Simulation summary

MgHgSe2 (space group P3m1, no. 156), uniaxially strained by -2.25% along [1-100] | vdW-DF-cx | elastic strain energy: 1.489 meV atom⁻¹ | σ (uniaxial, tension positive): -0.692 GPa
Pt5S7Se3 (space group P3m1, no. 156) | rev-vdW-DF2 (remark: doubtful: the gap is so narrow that the bands may be crossed or inverted) | computed Eg^dir: 0.634 eV
rocksalt SnAs | DFT-PBEsol | atomic volume: 23.3 Å3/atom
Al2B3N5 (space group R3m), -1.5% uniaxial strain along [0001] | SevenNet-0 (machine-learned potential) | atomic volume: 7.7 Å3/atom
SnGeTe2 (space group Pmn21) | rev-vdW-DF2 | atomic volume: 30.0 Å3/atom
beta-Co | DFT (LDA) (remark: doubtful) | D(E) averaged from about 0.2 eV below to about 0.2 eV above EF: 1.226 states/eV per atom | near-EF spin polarization: -59.21 % | single-crystal elastic constant C12: 220.9 GPa | ν_VRH: 0.296 | isotropic aggregate VP: 6.724 km s⁻¹ [expt.: C12 160 GPa (298 K), Poisson's ratio 0.337 (β (fcc), 298 K); Co (P63/mmc): longitudinal speed of sound 5.88 km/s (293 K)]
CuSn3O4 (space group P4mm, no. 99), (001) in-plane biaxial strain of +0.8% | DFT (LDA) | computed band-gap energy: 0.00 eV
Ag | DFT-r2SCAN | single-crystal elastic constant C44: 45.12 GPa [expt.: C44 46.12 GPa (fcc, single crystal, 300 K)]
Na4PbO3 (space group Cc, no. 9) | MACE-MPA-0 (machine-learned potential) | ΔHf: -1.38 eV/atom
S (space group P3221, no. 154) | PBEsol+D3 (remark: without LO-TO splitting) | highest-frequency Γ mode without LO–TO splitting: 489 1/cm [expt.: S (orthorhombic S8, Fddd): highest zone-centre phonon 470 cm⁻¹ (powder, Raman)]
RuTaO4 (space group Cmmm, no. 65) | PET-OMat-S (machine-learned potential) | Hill shear modulus: 74.14 GPa | aggregate Young's modulus Y (VRH): 199.5 GPa | ν_VRH: 0.345 | isotropic aggregate VP: 6.136 km s⁻¹ | polycrystalline shear wave velocity: 2.983 km s⁻¹ | Debye temperature (elastic): 442.2 K
Si2CGe (space group R3m, no. 160), (0001) in-plane biaxial strain of -1% | PET-OMat-S (machine-learned potential) | atomic volume: 15.1 Å3/atom
ZnIn (space group C2/m, no. 12) | DFT-PBEsol (remark: doubtful) | avg. Fermi velocity vF: 13.60 10⁵ m/s
AgCuCoSn (space group F-43m, no. 216) | SevenNet-0 (machine-learned potential) | atomic volume: 15.5 Å3/atom
Li4NCl (space group R-3m) | DFT-PBEsol | atomic volume: 12.3 Å3/atom
Sn2GeSiO8 (space group Cmmm), -2% uniaxial strain along [010] | MACE-MPA-0+D3(BJ) (machine-learned potential) | atomic volume: 10.3 Å3/atom
Co3NiSi8 (space group Pmmm, no. 47), uniaxially strained by +4.5% along [100] | revPBE | D(E) averaged from about 0.4 eV below to about 0.4 eV above EF: 0.288 states/eV per atom
Ba2CaTi3O9 (space group Cmmm, no. 65) | rigid-ion Morse (force field) (remark: without LO-TO splitting) | highest-frequency Γ mode without LO–TO splitting: 734 1/cm
Pb2HfTiO6 (space group Fm-3m, no. 225) | SevenNet-l3i5 (machine-learned potential) | bulk elastic modulus: 168 GPa
SrVO2Se (space group P4/mmm, no. 123) | revPBE | D(E) averaged from about 0.2 eV below to about 0.2 eV above EF: 0.454 states/eV per atom
LaNi2PbSi (space group I4mm, no. 107) | DFT-PBEsol | ΔHf: -0.51 eV/atom
InAlGe (space group P63/mmc, no. 194) | DFT-PBE (remark: doubtful: it relaxed to a cell whose proportions differ from the given one's by over 8%) | D(E) averaged from about 0.2 eV below to about 0.2 eV above EF: 0.372 states/eV per atom
ZrGeO4 (space group Cmmm, no. 65), +3% strain along the [100] axis, no transverse cell relaxation | DFT-PBEsol | average nearest-neighbour interatomic distance: 1.977 Å | smallest first-neighbour distance of oxygen: 1.957 Å | largest O–ligand distance in the first coordination shell: 2.120 Å
InAlS3 (space group Cm) | PBE+D3(BJ) | a: 6.302 Å | lattice parameter b: 3.675 Å | cell parameter along the c axis: 8.937 Å | theoretical density: 3.818 g/cm^3 | average nearest-neighbour interatomic distance: 2.392 Å | interaxial angle β in the conventional cell: 90.72 degrees
InGaSb2 (space group Cm, no. 8) | MACE-MPA-0 (machine-learned potential) | Hill shear modulus: 21.86 GPa | aggregate Young's modulus Y (VRH): 56.34 GPa | ν_VRH: 0.288 | empirically estimated Vickers hardness: 3.302 GPa | isotropic aggregate VP: 3.684 km s⁻¹ | polycrystalline shear wave velocity: 2.009 km s⁻¹
Sc6InN7 (space group R-3m), +2% biaxial strain in the (0001) plane | DFT-PBEsol | computed Eg^dir: 1.209 eV
Cs2PbSnI6 (space group P4/m, no. 83), at 2 gigapascals | DFT (LDA) (remark: doubtful: the gap is so narrow that the bands may be inverted) | electron band mass: 0.07 mₑ
Pt3S2Se4 (space group P-3m1, no. 164) | optB88-vdW (remark: doubtful) | D(E) averaged from about 0.2 eV below to about 0.2 eV above EF: 0.161 states/eV per atom
Ge3Si5C4 (space group Pm, no. 6), at 5 gigapascals | GFN1-xTB (tight binding) | D(E) averaged from about 0.4 eV below to about 0.4 eV above EF: 0.183 states/eV per atom
Zr2HF (space group P-4m2), at 6 GPa | PET-OMat-S (machine-learned potential) | atomic volume: 13.7 Å3/atom
MoP (space group P-6m2, no. 187), at 10 gigapascals | WC | D(E) averaged from about 0.2 eV below to about 0.2 eV above EF: 0.372 states/eV per atom | avg. Fermi velocity vF: 6.452 10⁵ m/s
Y2MnFePb2 (space group P-4m2, no. 115) | PET-OMat-S (machine-learned potential) | single-crystal elastic constant C44: 10.24 GPa